Simulation summary

crystal	symmetry	system	observed	functional	remark	highest phonon wavenumber at q = 0 (without LO–TO splitting) [1/cm]
2H-Si0.5Ge0.5	-	+1.2% uniaxial strain along [11-20]	Si0.5Ge0.5 (diamond-type random alloy, Fd-3m): highest zone-centre phonon = 490 cm⁻¹ (film, 300 K, Raman scattering)	DFT-LDA	without LO-TO splitting	412
B2 ZrRu	-	at 20 GPa	-	revPBE	without LO-TO splitting	219
SnS	-	sheet	-	PET-OMat-S (machine-learned potential)	without LO-TO splitting	254
rhombohedral strontium scandium titanium oxide (SrSc2TiO6)	R32	-	-	MACE-MPA-0 (machine-learned potential)	without LO-TO splitting	729
hexagonal Ag-Pb compound Ag2Pb	P6/mmm	-	-	MACE-MPA-0 (machine-learned potential)	without LO-TO splitting	122
rhombohedral ordered Sc0.5In0.5N	R-3m	-	-	DFT (PBE)	without LO-TO splitting	562
W2SSeTe2	P3m1	+3% biaxial strain in the (0001) plane	-	DFT-LDA	without LO-TO splitting	371
Si2N2O	Cmc21	at 8 GPa	-	DFT-LDA	without LO-TO splitting	1053
orthorhombic ordered Ga0.25Sc0.75N	Pmm2	-	-	DFT (PBE)	without LO-TO splitting	642
GeSi2O6	C2	+2% uniaxial strain along [100]	-	rigid-ion Morse (force field)	without LO-TO splitting	1046
α-cristobalite SiO2	P43212	+2.25% shear strain between [001] and [100]	unstrained SiO2 (P41212): highest zone-centre phonon = 1196 cm⁻¹ (powder, infrared spectroscopy)	DFT-LDA	without LO-TO splitting	1189
rhombohedral InAlAsBi	R3m	on the lattice of InAlAsSb	-	PBE+D3(BJ)	without LO-TO splitting	367